First-principles data

At the MACE-MPA-0 (machine-learned potential) level, monoclinic tantalum tungsten nitride (TaWN<sub>2</sub>) (Cm, monoclinic) ((001)-plane biaxial strain: +1.6%) shows an energy relative to the unstrained cell of 5.130 meV/atom and a mean in-plane stress, positive in tension of 4.292 GPa.
According to DFT-PBE, orthorhombic ZrGe<sub>2</sub>SiO<sub>8</sub> (Amm2, orthorhombic) has a volume of 10 Å³/atom.
According to HSE06@PBE, a 2D slab of gallium sulfide (GaS) has an electron affinity of 3.2 eV.
At the SevenNet-0 (machine-learned potential) level, wurtzite ZnS (P6<sub>3</sub>mc, hexagonal) shows a lowest optical phonon at the zone centre (negative if imaginary) of 79.33 cm⁻¹.
At the DFT-PBEsol level, CuAl2-type Zr<sub>2</sub>Ni shows a density of states within about 0.2 eV of the Fermi level of 1.096 states/eV per atom.
At the PBE+D3 level, rhombohedral ordered In<sub>0.5</sub>Al<sub>0.5</sub>N (R3m, rhombohedral) shows a volume of 13 Å³/atom.
At the PET-OMat-S (machine-learned potential) level, HfMoSe5 (I4mm) shows a volume of 41 Å³/atom.
At the GFN1-xTB (tight binding) level, orthorhombic ordered W<sub>0.75</sub>Mo<sub>0.25</sub>S<sub>2</sub> (Pmm2, orthorhombic) shows a mean electron mass of 0.82 m_e.
According to SevenNet-l3i5 (machine-learned potential), rhombohedral ordered Mg<sub>0.2</sub>Zn<sub>0.8</sub>O (R-3m, rhombohedral) (applied [0001]–[11-20] shear of +1.12%) has an energy relative to the unstrained cell of 0.214 meV/atom and a shear stress of 0.605 GPa.
According to DFT-PBEsol, cubic Ti-Pd-Hg compound TiPd<sub>2</sub>Hg (Fm-3m, cubic) has a bulk modulus of 169 GPa.
At the MACE-MPA-0 (machine-learned potential) level, trigonal ordered Hg<sub>0.375</sub>Zn<sub>0.625</sub>S (P3m1, trigonal) shows an elastic constant C44 of 21.10 GPa.
At the DFT-PBEsol level, InBPSb (R3m) shows a computed band gap of 0.4 eV.
According to DFT-PBE, orthorhombic barium strontium titanium oxide (BaSr<sub>2</sub>Ti<sub>3</sub>O<sub>9</sub>) (Cmmm, orthorhombic) has a mean electron mass of 0.59 m_e.
According to DFT-PBE, beta1-NiZn (P4/mmm) has a density of states within about 0.2 eV of the Fermi level of 0.297 states/eV per atom.
According to PBE+D3(BJ), orthorhombic La-Sn compound La<sub>3</sub>Sn<sub>4</sub> (Cmcm, orthorhombic) (ε_[010] = -0.75%, uniaxial) has a computed band gap of 0.0 eV.
According to DFT-r2SCAN, cubic Mn-Fe-Ni compound MnFeNi<sub>6</sub> (Fm-3m, cubic) has a density of states within about 0.2 eV of the Fermi level of 0.451 states/eV per atom, a spin polarisation near the Fermi level of -37.84 % and a largest spin moment on one atom of 3.466 μB.
At the DFT-PBE level, orthorhombic samarium nickel silicide (Sm<sub>2</sub>NiSi<sub>4</sub>) (Cmcm, orthorhombic) shows a volume of 20 Å³/atom.
According to PET-OMat-S (machine-learned potential), tetragonal Ti-Co-Ni-Al compound TiCoNiAl (P4mm, tetragonal) has an energy of formation of -0.5 eV/atom.
At the DFT-PBE level, wurtzite CdTe (P63mc) (started as Cmc21) shows an elastic constant C33 of 61.82 GPa, an elastic constant C44 of 11.01 GPa, an energy relative to the wurtzite structure of 0.00 meV/atom, a Poisson's ratio (Hill average) of 0.335, a longitudinal speed of sound in a polycrystal of 3.085 km/s and a transverse speed of sound in a polycrystal of 1.538 km/s. Experimentally, CdTe (F-43m) has a Poisson's ratio of 0.4. Experimentally, CdTe (zincblende, F-43m) has a longitudinal speed of sound of 3.4 km/s (300 K) and a transverse speed of sound of 1.7 km/s (300 K).
According to CHGNet 0.3.0 (machine-learned potential), fcc Ir has a shear modulus (Hill average) of 76.30 GPa, a Young's modulus (Hill average) of 213.4 GPa, an elastic constant C11 of 432.1 GPa, an elastic constant C12 of 309.5 GPa, an elastic constant C44 of 88.30 GPa and a Poisson's ratio (Hill average) of 0.399. Experiment gives it a shear modulus of 210 GPa (fcc), a Young's modulus of 530 GPa (fcc, approximate), a C11 of 590 GPa (fcc), a C12 of 242 GPa (fcc, 298 K), a C44 of 270 GPa (0 K) and a Poisson's ratio of 0.26.
According to SevenNet-l3i5+D3(BJ) (machine-learned potential), ilmenite-type ZnSnO3 (R-3) (-0.5% biaxial strain in the (10-10) plane) has an energy relative to the unstrained cell of 0.403 meV/atom and a mean in-plane stress, positive in tension of -1.113 GPa.
According to DFT-PBEsol, GaAlBN3 (P3m1) (at 2.5 GPa) has a change in volume of -1.089 %.
At the rVV10 level, trigonal ScSnGeSbSe<sub>5</sub> (P3m1, trigonal) ((0001)-plane biaxial strain: +2%) shows a computed band gap of 0.6 eV.
According to DFT-PBE, anatase TiO<sub>2</sub> ((100)-plane biaxial strain: +0.8%) has a hole mass (harmonic mean over directions) of 1.504 m_e, an energy relative to the unstrained cell of 1.055 meV/atom and a mean in-plane stress, positive in tension of 2.014 GPa. In experiments on unstrained TiO2 (anatase, I41/amd), the hole mass is 0.8 m_e.
According to PET-OMat-S (machine-learned potential), orthorhombic Ga<sub>2</sub>AlAsSb<sub>2</sub> (Imm2, orthorhombic) has an elastic Debye temperature of 277.7 K.
At the PBE+D3(BJ) level, hexagonal ordered GaSe<sub>0.5</sub>S<sub>0.5</sub> (P-6m2, hexagonal) (uniaxial strain ∥ [1-100]: +2%, transverse dimensions constant) shows a hole mass (harmonic mean over directions) of 0.275 m_e, an energy relative to the unstrained cell of 2.513 meV/atom and a uniaxial stress, positive in tension of 1.923 GPa.
At the DFT-PBEsol level, HfTi2N3 (I4/mmm) (+1.2% biaxial strain in the (100) plane) shows a volume of 10 Å³/atom.
At the DFT-r2SCAN level, C15 NaAu<sub>2</sub> ((001)-plane biaxial strain: -1%) shows a density of states at the Fermi level of 0.225 states/eV per atom, an energy relative to the unstrained cell of 1.252 meV/atom and a mean in-plane stress, positive in tension of -1.022 GPa.
According to rev-vdW-DF2, hexagonal ordered W<sub>0.5</sub>Mo<sub>0.5</sub>Se<sub>2</sub> (P-6m2, hexagonal) ((0001)-plane biaxial strain: -0.8%) has a volume of 20 Å³/atom.
According to DFT-PBEsol, a 2D slab of titanium selenide (TiSe<sub>2</sub>) (in-plane strain: -3%, biaxial) (remark: without LO-TO splitting) has a top optical phonon of 328 cm-1.
According to DFT-PBE, orthorhombic Co-Au-Sn compound CoAuSn<sub>8</sub> (C222, orthorhombic) has an energy of formation of -0.1 eV/atom.
At the DFT-PBEsol level, orthorhombic Cs<sub>2</sub>Pb<sub>2</sub>Cl<sub>3</sub>IBr<sub>2</sub> (Pmm2, orthorhombic) ((001)-plane biaxial strain: +2%) shows a longest distance from Pb to its first shell of neighbours of 3.122 Å and a strain normal to the (001) plane of -0.687 %.